Simulation summary

At the MEAM (force field) level, NiFeMn (space group P3m1, trigonal) shows a cell volume per atom of 12 Å³ per atom. At the PET-OMAD-S (machine-learned potential) level, GaAlAs<sub>2</sub> (space group Cm, monoclinic) shows a cell volume per atom of 23 Å³ per atom. Experiment gives ZrN (Fm-3m) a volume of 11.99 Å³/atom (diffraction). At the DFT (PBE) level, rocksalt ZrN (space group Fm-3m, cubic) shows a cell volume per atom of 12 Å³ per atom. According to DFT (PBEsol), Al<sub>12</sub>MoWZr<sub>2</sub> (space group Pmmm, orthorhombic) has a cell volume per atom of 16 Å³ per atom. In experiments on HfGeO4 (I41/a), the volume is 10.34 Å³/atom (diffraction). According to MACE-MPA-0 (machine-learned potential), HfGeO4 (space group Cmmm) has a cell volume per atom of 11 Å³ per atom. At the SevenNet-0 (machine-learned potential) level, CoPt2Ni (space group Pmmm) shows a cell volume per atom of 13 Å³ per atom. According to DFT (PBEsol), NbTaCP (space group P-6m2, hexagonal) has a cell volume per atom of 16 Å³ per atom. According to MACE-MPA-0 (machine-learned potential), YGdN<sub>2</sub> (space group P4/mmm, tetragonal) has a cell volume per atom of 15 Å³ per atom. In the lab, PbS (Fm-3m) shows a volume of 25.91 Å³/atom (150 K, diffraction). According to CHGNet 0.3.0 (machine-learned potential), galena (PbS) (space group Fm-3m) has a cell volume per atom of 27 Å³ per atom. According to PET-OMat-S (machine-learned potential), RuPt2Al3 (space group P2/m) has a cell volume per atom of 14 Å³ per atom. According to optB88-vdW, ScInLa<sub>2</sub>O<sub>6</sub> (space group R3, rhombohedral) has a cell volume per atom of 14 Å³ per atom. At the MACE-MPA-0+D3(BJ) (machine-learned potential) level, MoW<sub>3</sub>S<sub>4</sub>TeSe<sub>3</sub> (space group Pm, monoclinic) shows a cell volume per atom of 20 Å³ per atom. According to r2SCAN meta-GGA, Zn<sub>2</sub>Mg<sub>2</sub>SiGeS<sub>8</sub> (space group C2/m, monoclinic) has a cell volume per atom of 19 Å³ per atom. According to MACE-MPA-0 (machine-learned potential), CoNi4Al3Si2 (space group Amm2) has a cell volume per atom of 11 Å³ per atom. According to PET-OMat-S (machine-learned potential), Tl<sub>3</sub>AsSe<sub>2</sub>S (space group Cm, monoclinic) has a cell volume per atom of 31 Å³ per atom. According to DFT (PBEsol), Zn<sub>6</sub>CdMgO<sub>8</sub> (space group Cm, monoclinic) has a cell volume per atom of 12 Å³ per atom. Measurements on IrO2 (P42/mnm) find a volume of 10.68 Å³/atom (diffraction). According to MACE-MPA-0 (machine-learned potential), anatase IrO2 (space group I41/amd) has a cell volume per atom of 13 Å³ per atom. At the DFT (PBE) level, Hg<sub>2</sub>Cd<sub>4</sub>SeS<sub>5</sub> (space group P3m1, trigonal) shows a cell volume per atom of 27 Å³ per atom. According to DFT (PBEsol), Ca<sub>2</sub>Si<sub>2</sub>AsP<sub>2</sub>Br<sub>3</sub> (space group Cm, monoclinic) has a cell volume per atom of 26 Å³ per atom. As measured, Sb2O5 (C2/c) has a volume of 11.37 Å³/atom (diffraction). At the SevenNet-0 (machine-learned potential) level, Sb2O5 (space group Cmcm) shows a cell volume per atom of 14 Å³ per atom. According to DFT (PBEsol), Al<sub>2</sub>GaScLu<sub>4</sub>O<sub>12</sub> (space group R3, rhombohedral) has a cell volume per atom of 11 Å³ per atom. According to DFT (PBEsol), NbTaC (space group P3m1, trigonal) has a cell volume per atom of 14 Å³ per atom. According to PBE+D3(BJ), SrCaF<sub>4</sub> (space group R-3m, rhombohedral) has a cell volume per atom of 15 Å³ per atom. At the Stillinger-Weber (force field) level, HgCdSSe (space group R3m, rhombohedral) shows a cell volume per atom of 26 Å³ per atom. According to DFT (PBEsol), Ge3Si2C (space group Imm2) has a cell volume per atom of 18 Å³ per atom. According to DFT-LDA, MgSnO<sub>2</sub> (space group Aem2, orthorhombic) has a cell volume per atom of 13 Å³ per atom. At the PET-OMat-S+D3(BJ) (machine-learned potential) level, Al<sub>2</sub>GaSc<sub>2</sub>InN<sub>6</sub> (space group Cm, monoclinic) shows a cell volume per atom of 13 Å³ per atom. According to DFT (PBEsol), Al<sub>2</sub>In (space group P-3m1, trigonal) has a cell volume per atom of 20 Å³ per atom. At the DFT (PBE) level, NiCo<sub>2</sub>Si<sub>6</sub> (space group Immm, orthorhombic) shows a cell volume per atom of 13 Å³ per atom. According to DFT (PBEsol), Sn<sub>2</sub>TlCs<sub>3</sub>Cl<sub>12</sub> (space group P-4m2, tetragonal) has a cell volume per atom of 30 Å³ per atom. At the DFT (PBE) level, WGeSi (space group C2/m) shows a cell volume per atom of 15 Å³ per atom. According to WC, Mg<sub>3</sub>As<sub>2</sub>P<sub>4</sub> (space group P-43m, cubic) has a cell volume per atom of 23 Å³ per atom.